DFT results

Calculations on hcp Co in P63/mmc (spins parallel) with HSE06 yield a computed band gap of 0.00 eV. When Co (P63/mmc) is measured, the band gap is 0 eV (a metal, no gap).
With HSE06, we obtain for monoclinic tin(II) oxalate in C2/c (biaxially strained by -1.5% in the (001) plane, cell otherwise fixed) a computed band gap of 3.68 eV.
Calculations on tetragonal intermetallic V$_{7}$Cu in I4/mmm with LDA (VWN) yield a computed band gap of 0.00 eV.
Calculations on monoclinic C$_{24}$H$_{20}$O$_{4}$ in P2$_{1}$/c with HISS yield a computed band gap of 1.00 eV.